Calculated properties

According to LDA, a two-dimensional crystal of BiSbSe₂Te in R3m (1 layer) has a calculated minimum direct energy gap of 1.168 eV. As measured, bulk BiSbSe2Te (alloy, R-3m) has a band gap of 0.16 eV (300 K, onset of infrared transmittance).
At the PBE level, a film with its surfaces parallel to the (10-10) planes of NiCuTe₂ (about 7 Å thick) shows a work function φ of 4.7 eV.
According to PBEsol, In2GaAsSb2 in P3m1 has a unit cell dimension a of 4.412 Å and a unit-cell parameter c of 21.69 Å.
At the PBE level, Cu substituting for Mg in MgCd3S4 in R3m (1 in 4) shows a calculated largest eigenvalue gap in the neighborhood of the Fermi level of 1.379 eV and a calculated gap between the highest occupied and lowest unoccupied levels of 0.000 eV.
According to PBEsol, the (100) surface of MgSiO3 in C2/m (15.5 Å film) has an electron affinity (EA) of 3.3 eV.
According to PBE, Al₂CS in R3m (remark: without LO-TO splitting) has a highest phonon wavenumber at q = 0 (without LO–TO splitting) of 719 1/cm.
At the PBE+D3(BJ) level, a two-dimensional crystal of 3R-gallium selenide (4 layers) (remark: doubtful) shows an electron affinity (EA) of 4.1 eV. Experiment gives GaSe (phase not stated) an electron affinity of 3.35 eV.
According to MACE-MPA-0 (machine-learned potential), PdNiAlBi in Pmn21 has a V/N of 17 Å3/atom.
At the HSE06@PBE level, a (010) slab of Al₂GaAs₃ in Imm2 (18.3 Å film) shows an ionization potential of 5.5 eV.
At the WC level, a (001) film of SrSnP (about 9 Å thick (on the ordered crystal's own axes), with Pb for the outermost Sn) shows a density of states N(E) averaged over approximately E_F ± 0.2 eV of 0.566 states/eV per atom.
At the PBE level, Ce replacing Si (Ce_Si) in β-silicon nitride in P6₃/m (1 in 12) shows a unit cell dimension a of 7.854 Å, a unit-cell parameter c of 2.995 Å, an avg. dopant–NN distance (4 neighbors) of 2.131 Å and a ΔV_atom/V_atom of 6.663 %.
At the PBEsol level, a (11-20) slab of ordered Ge₀.₂₅Si₀.₇₅ in R3m (9.7 Å film, hydrogen-capped) shows a film thickness t between the outermost non-hydrogen atom centers of 7.786 Å and a d_min (non-H atoms only) of 2.339 Å.
According to PBEsol, a (11-20) slab of rhombohedral lanthanum aluminate (5.4 Å film) has an electron affinity (EA) of 2.2 eV.
At the HSE03 level, a (001) slab of PdHfSi in Pnma (11.4 Å film) (remark: doubtful: the step to a band edge, which was taken from another method's bands, may not hold here) shows a calculated energy band gap of 0.0 eV.
According to PBEsol, a (11-20) slab of Hf₂N₂S in P6₃/mmc (5.3 Å film) has an electron affinity (EA) of 4.9 eV.
According to PET-OMAD-S+D3(BJ) (machine-learned potential), Bi8Te3Se3 in C2/m has a G_Hill of 16.60 GPa and a Young's modulus E in the Hill approximation of 44.67 GPa.
At the PBE level, a (100) slab of ordered NiGe₀.₅Si₀.₅ in P2₁ (9.3 Å film) shows an E_surf of 0.6 J m-2.
According to GLLB-SC, ZnSiPAs in Cc has an electron band mass of 0.37 m_0.
According to LDA, a (110) slab of pyrite-type zinc diselenide (4.5 Å film) has a calculated energy band gap of 0.9 eV.
At the PET-OMAD-S (machine-learned potential) level, SnZnHgSeS₃ in P1 shows a G_Hill of 17.29 GPa, a Young's modulus E in the Hill approximation of 43.70 GPa, a largest normal-mode wavenumber at the simulation cell's Brillouin-zone center of 333.6 1/cm, a HgZnSnS₄–HgZnSnSe₄ mixing energy (I-4 endmembers as reference) of 1.398 meV per atom, a ν (Hill average) of 0.264 and an aggregate compressional wave velocity V_P of 3.153 km/s.
According to PBEsol, a (100) slab of ordered Si₀.₅Ge₀.₅ in Iba2 (10.2 Å film, hydrogen-capped) has an electron affinity (EA) of 4.0 eV.
At the PBEsol level, a neutral N vacancy (Vac_N) (site 1 of 2) in hexagonal divanadium nitride (27-atom cell) shows an average outward displacement of the defect's nearest neighbors of 0.002 Å and a largest host-atom relaxation distance of 0.038 Å.
At the rev-vdW-DF2 level, a film with its surfaces parallel to the (111) planes of In₃La (about 8 Å thick) shows a density of states N(E) averaged over approximately E_F ± 0.2 eV of 0.855 states/eV per atom.
According to PBEsol, a two-dimensional crystal of ordered Hf₀.₇₅Zr₀.₂₅SSe in P3m1 (2 layers) has an ionization potential of 5.7 eV.
At the rVV10 level, a two-dimensional crystal of tetragonal bismuth oxybromide (1 layer) shows a formation enthalpy of -1.3 eV per atom.
According to RPBE, Ga2Al2SbAs3 in P-4m2 has a calculated largest eigenvalue gap in the neighborhood of the Fermi level of 0.822 eV and a calculated gap between the highest occupied and lowest unoccupied levels of 0.822 eV.
According to r²SCAN+D3(BJ), Cd2SeS in P-4m2 has a V/N of 27 Å3/atom.
At the PBE0@PBE level, a (100) slab of ordered Ga₀.₅Al₀.₅As in C2 (14.2 Å film) shows an electron affinity (EA) of 3.7 eV.
At the r2SCAN level, a neutral Cu vacancy (site 2 of 3) in SrHfCu10 in P6/mmm (36-atom cell, from the pure elements) shows a defect formation enthalpy ΔH_f of 1.0 eV.
At the PBE level, PtAg in P4/mmm shows an incompressibility of 157 GPa.
According to PET-MAD-S 1.6 (machine-learned potential), CuAl in R-3m has a V/N of 13 Å3/atom. Experiment gives CuAl (C2/m) a volume of 14.03 Å³/atom (diffraction).
According to rev-vdW-DF2, neutral antisite Se on the P sublattice (Se_P) in AlPSe₄ in C2 (36-atom cell) has a total magnetization of the cell of 0.997 Bohr magnetons and a maximum local spin moment of 0.113 Bohr magnetons.